{"formula": "Mn2N (dimanganese nitride)", "sg": "P63/mmc", "case": "+3.6% biaxial strain in the (0001) plane", "xc": "r2SCAN", "a-axis length [Å]": 2.700, "unit-cell parameter c [Å]": 8.598, "density [g/cm^3]": 7.580, "mean nearest-neighbour (NN) spacing [Å]": 1.973, "shortest N nearest-neighbour distance [Å]": 1.973, "maximum first-shell bond length around nitrogen [Å]": 1.973, "lab value": "unstrained Mn2N (phase not stated): density = 6.51 g/cm³ (X-ray); unstrained Mn2N (ζ, hP3, P63/mmc): a = 2.83 Å"}
{"formula": "Cu2ZnBr4", "sg": "P-42m", "case": "at 1.5 GPa", "xc": "AM05", "remark": "without LO-TO splitting", "highest optical phonon frequency at Γ [cm-1]": 223}
{"formula": "Ca2AgPt3", "sg": "R-3m", "xc": "PET-OMat-S (machine-learned potential)", "bulk modulus B_0 [GPa]": 107}
{"formula": "MgZnCd2Te4", "sg": "Cm", "xc": "LAK", "remark": "doubtful: it includes the strain energy of another functional's geometry", "formation enthalpy [eV per atom]": -0.69}
{"formula": "BaPt2Ga2", "sg": "I4/mmm", "case": "on the lattice of BaAu2Ga2", "xc": "LDA", "density of states N(E) averaged over approximately E_F ± 0.2 eV [states/eV per atom]": 0.549}
{"formula": "BaLa2Cu", "sg": "P4mm", "xc": "r2SCAN", "basal-plane resistivity scaling figure of merit (ρ_0λ) [10⁻¹⁶ Ω m²]": 16.07, "ρ × λ parallel to the c axis [10⁻¹⁶ Ω m²]": 18.02}
{"formula": "ZrTiSe4", "sg": "C2/m", "xc": "LDA", "remark": "doubtful: it includes the strain energy of another functional's geometry", "formation enthalpy [eV per atom]": -1.27}
{"formula": "B2 CoGa", "sg": "Pm-3m", "xc": "LDA", "volume per atom [Å³ per atom]": 11.1, "lab value": "volume = 11.98 Å³/atom (diffraction)"}
{"formula": "Cd3Zn2S4Se", "sg": "R3m", "xc": "Stillinger-Weber (force field)", "volume per atom [Å³ per atom]": 23.1}
{"formula": "CaLaAgGa", "sg": "F-43m", "xc": "r2SCAN", "volume per atom [Å³ per atom]": 26.1}
{"formula": "SrMgO2", "sg": "P3121", "xc": "PBEsol+D3", "θ_D^el [K]": 411.1}
{"formula": "LaTi2Ge4", "sg": "I4/mmm", "xc": "SCAN", "remark": "doubtful: it includes the strain energy of another functional's geometry", "formation enthalpy [eV per atom]": -0.56}
{"formula": "La6Sb2Se3S", "sg": "C2", "xc": "HSE06", "density of states N(E) averaged over approximately E_F ± 0.4 eV [states/eV per atom]": 0.409}
{"formula": "TaP (tantalum phosphide)", "sg": "Pnma", "xc": "GAM", "remark": "doubtful: it relaxed to a cell whose proportions differ from the given one's by over 8%", "density of states N(E) averaged over approximately E_F ± 0.2 eV [states/eV per atom]": 0.270}
{"formula": "K4Ta3NbO12", "sg": "Im-3m", "xc": "r2SCAN+D3(BJ)", "volume per atom [Å³ per atom]": 12.6}
{"formula": "1T-manganese diselenide", "case": "+0.75% biaxial strain in the (0001) plane", "xc": "optB86b-vdW", "volume per atom [Å³ per atom]": 20.0, "lab value": "unstrained MnSe2 (Pa-3): volume = 22.02 Å³/atom (diffraction)"}
{"formula": "RbCdYBr5Cl", "sg": "P1", "case": "+1% uniaxial strain along [001]", "xc": "r2SCAN", "volume per atom [Å³ per atom]": 37.3}
{"formula": "MgPdNiIn", "sg": "F-43m", "xc": "r2SCAN", "a-axis length [Å]": 6.290, "density [g/cm^3]": 8.122, "mean nearest-neighbour (NN) spacing [Å]": 2.724}
{"formula": "Li2ThSnSe4", "sg": "P2/m", "case": "-1% biaxial strain in the (001) plane", "xc": "SCAN", "calculated direct gap E_g,dir [eV]": 1.264}
{"formula": "scheelite-type SrMoO4", "sg": "I41/a", "case": "+1.5% biaxial strain in the (001) plane", "xc": "r2SCAN", "volume per atom [Å³ per atom]": 14.9, "lab value": "unstrained SrMoO4 (I41/a): volume = 14.64 Å³/atom (298 K, diffraction)"}
{"formula": "TiSnPtS6", "sg": "R3", "case": "-2.4% biaxial strain in the (0001) plane", "xc": "HSE06+D3(BJ)", "lowest optical phonon frequency at Γ (imaginary shown as negative) [cm-1]": -86.74}
{"formula": "Sr2Ca2SbBiO", "sg": "I4mm", "case": "+1% uniaxial strain along [001]", "xc": "r2SCAN", "remark": "without LO-TO splitting", "highest optical phonon frequency at Γ [cm-1]": 295}
{"formula": "CaGe3S4", "sg": "Pm", "case": "-2.4% biaxial strain in the (010) plane", "xc": "rVV10", "E_strain [meV/atom]": 7.231, "average in-plane stress (σ_xx + σ_yy)/2 (tensile > 0) [GPa]": -2.254}
{"formula": "Y3GaSe2", "sg": "Immm", "case": "+1% biaxial strain in the (001) plane", "xc": "optB88-vdW", "calculated energy gap [eV]": 0.00}